Computed values

* zircon-type neodymium orthovanadate: r2SCAN+D4 (remark: without LO-TO splitting) ω_max(Γ) 903 cm-1 [experiment: highest zone-centre phonon = 871 cm⁻¹ (zircon, single crystal, 298 K, A1g, highest Raman-active mode)]
* vanadium aluminium carbide MAX phase in No. 194: LDA (remark: without LO-TO splitting) ω_max(Γ) 736 cm-1
* beta-triniobium octabromide: revPBE (remark: it relaxed far from the starting structure; without LO-TO splitting) ω_max(Γ) 289 cm-1 [experiment: highest zone-centre phonon = 310 cm⁻¹ (300 K, polarized Raman scattering)]
* NaCl-type calcium monoselenide: AM05 (remark: without LO-TO splitting) ω_max(Γ) 176 cm-1 [experiment: highest zone-centre phonon = 168 cm⁻¹ (single crystal, infrared reflection)]
* rock-salt argentous fluoride in No. 225: vdW-DF2 (remark: without LO-TO splitting) ω_max(Γ) 158 cm-1 [experiment: zone-centre TO phonon = 5.1 THz (NaCl structure)]
* BiCu3S3 in P212121: SCAN (remark: without LO-TO splitting) ω_max(Γ) 355 cm-1 [experiment: BiCu3S3 (P212121): highest zone-centre phonon = 331 cm⁻¹ (film, Raman)]
* NaCl-type baria: vdW-DF3-opt2 (remark: without LO-TO splitting) ω_max(Γ) 103 cm-1 [experiment: highest zone-centre phonon = 146 cm⁻¹ (infrared TO mode)]
* MnCoNiLi₃O₆ in No. 5: r2SCAN+rVV10 (remark: without LO-TO splitting) ω_max(Γ) 614 cm-1
* monoclinic lanthanum orthovanadate: revTPSS (remark: without LO-TO splitting) ω_max(Γ) 874 cm-1 [experiment: highest zone-centre phonon = 881 cm⁻¹ (monazite, infrared)]
* potassium triniobate in No. 63: optB86b-vdW (remark: without LO-TO splitting) ω_max(Γ) 968 cm-1
* indium(II) telluride in No. 225: revPBE (remark: without LO-TO splitting) ω_max(Γ) 71 cm-1
* α-sodium iridate: r²SCAN (remark: without LO-TO splitting) ω_max(Γ) 577 cm-1
* potassium iodide in No. 225: optB86b-vdW (remark: without LO-TO splitting) ω_max(Γ) 107 cm-1 [experiment: KI (Fm-3m): highest zone-centre phonon = 101 cm⁻¹ (film, far-infrared transmission)]
* corundum-type chromium sesquioxide: rVV10 (remark: without LO-TO splitting) ω_max(Γ) 623 cm-1
* portlandite calcium dihydroxide: PET-MAD, harmonic, on a structure that the potential relaxed and DFT didn't (remark: without LO-TO splitting) ω_max(Γ) 3828 cm-1 [experiment: highest zone-centre phonon = 3645 cm⁻¹ (brucite type, powder, infrared spectroscopy)]
* rock-salt magnesium monosulfide in No. 225: PET-MAD, harmonic, on a structure that the potential relaxed and DFT didn't (remark: without LO-TO splitting) ω_max(Γ) 241 cm-1 [experiment: highest zone-centre phonon = 240 cm⁻¹ (infrared spectroscopy)]